With r²SCAN+rVV10, we obtain for BiGaS3 (Pcca) a calculated density of 5.13 g/cm^3 and a cohesive energy (E_coh) of 3.50 eV per atom.

Calculations on a (201̄)-oriented Mn₂Ti₂F₁₅ surface (P2₁) with r²SCAN+U+rVV10 (remark: perhaps lowered by a distortion) yield a specific surface energy of 0.27 J m⁻².

With r²SCAN+rVV10, we obtain for CaCO₃·H₂O (Cmcm) a mean atomic volume of 10.3 Å³/atom.

With r²SCAN+rVV10, we obtain for ordered Dy₂Te₀.₅Se₂.₅ (Fdd2) (remark: 4f moments left out) a magnetic moment per atom of 0.00 Bohr magnetons per atom.

Calculations on Sr₂SiAs₂TeO₁₂ (C2/m) with a hybrid's calculation of manganese's light (HSE06 ΔSCF on r²SCAN+U's structure, scaled to measurement) yield a photon energy of Mn(II) emission of 2.57 eV.

Calculations on a (112̄3)-oriented Ti₂TaB₆ surface (R3̄m) with r²SCAN yield a specific surface energy of 2.73 J m⁻².

With r²SCAN, we obtain for LaNi6Ge4 (P-6m2) a mean atomic volume of 14.0 Å³/atom.

With r²SCAN, we obtain for Au₄Hg₂Cd₃ (I4/mmm) a calculated density of 14.28 g/cm^3, a ΔE vs. competing phases of 54 meV/atom, a cohesive energy (E_coh) of 2.08 eV per atom and a density of states at the Fermi level of 0.30 per eV per atom.

With HSE06, we obtain for Mg3(AsO4)2 (P4332) a mean atomic volume of 10.8 Å³/atom.

Calculations on Ga₈RhO₁₂F₃ (P3̄) with r²SCAN+rVV10 yield a ΔEf of -2.10 eV per atom.

Calculations on CaY₂O₄ (Cmcm) with GGA-PBEsol yield a mean atomic volume of 13.8 Å³/atom.

Calculations on ordered Hg₀.₅Zn₀.₅O (R3̄m) with r²SCAN yield a r2SCAN electronic dielectric constant of 6.24.

With r²SCAN, we obtain for Co6GeB2 (Immm) a mean atomic volume of 9.6 Å³/atom.

With r²SCAN+rVV10, we obtain for CsTi₂₈B₃₂O₈N₈ (R3̄m) a ΔEf of -1.65 eV per atom.

Calculations on AgScTe₂ (P3̄m1) with r²SCAN+rVV10 yield a mean atomic volume of 26.1 Å³/atom.

With r²SCAN, we obtain for a neutral scandium monovacancy (VSc) in O3-NaScO₂ (Sc-rich) a defect formation energy of 13.99 eV.

With r²SCAN, we obtain for a (211)-oriented Ni₈Si surface (I4/mmm) a specific surface energy of 2.38 J m⁻².

Calculations on Co4Sc3Cr2V3O16 (P21) with HSE06 yield a theoretical VBM–CBM gap of 2.80 eV.

With r²SCAN, we obtain for a (101̄4)-oriented Ti₃AlB₄N₂ surface (P6₃/mmc) an electron work function of 4.04 eV.

With r²SCAN, we obtain for ScNiPt₆ (Fm3̄m) a ΔEf of -0.55 eV per atom.

With r²SCAN+rVV10, we obtain for Hf₄Te₉ (R3̄m) a ΔEf of -0.84 eV per atom.

Calculations on Na₃VSe₄ (I4̄2d) with r²SCAN+rVV10 yield a calculated density of 3.66 g/cm^3, a ΔE vs. competing phases of -23 meV/atom and a cohesive energy (E_coh) of 3.48 eV per atom.

Calculations on alpha-Li₂O with r²SCAN yield a B0 of 87 GPa. Measurements on it find a bulk modulus of 75 GPa (antifluorite (alpha), powder XRD under pressure).

With derived from HSE06, and from the study of self-trapping (r²SCAN, with the carrier's self-interaction removed), with any spin-orbit correction, we obtain for LaTiClF₆ (P2₁/m) a theoretical bandgap with any SOC correction, minus the depth of the electron polaron level of 1.80 eV.

With r²SCAN, against HSE06's band edges, we obtain for a substitutional boron impurity at the silicon site (BSi) in CaSiN₂ (I4̄2d) a donor level below the CBM of 4.02 eV, an ionisation energy EA of the boron acceptor measured from the valence-band edge of 1.62 eV and a deepest defect level measured from the nearest band edge of 1.62 eV.

With r²SCAN, we obtain for a (001)-oriented Ba₃Ru₂O₆(O₂)₃ surface (C2/m) a specific surface energy of 0.59 J m⁻².

With r²SCAN, we obtain for NaSc3Hf2N6 (P-3m1) a calculated density of 6.92 g/cm^3 and a cohesive energy (E_coh) of 6.48 eV per atom.

Calculations on LaMoO₄ (Cmc2₁) with r²SCAN yield a maximum magnetic moment on an individual atom of 0.20 μ_B, a magnetisation μ0M of 0.00 T, a Fermi-level spin polarization magnitude of 0.00 % and an energy by which FM order is favored over the best competing order of -4 meV per magnetic atom.

Calculations on a neutral lanthanum monovacancy (VLa) in Ca₃LaH₉ (P3̄m1) (La-rich) with r²SCAN yield a defect formation energy of 5.07 eV.

With HSE06, we obtain for KNa10Al11O22 (Cm) a theoretical VBM–CBM gap of 4.54 eV.

With the study of a defect (r²SCAN+rVV10, against HSE06's band edges), we obtain for interstitial H in InSnI3 (R-3) a mid-gap defect formation energy in the most favourable chemical-potential limit of 0.94 eV.

Calculations on LiAg₂Mg₄In₂AlS₁₀ (C2) with r²SCAN yield a ΔEf of -1.18 eV per atom.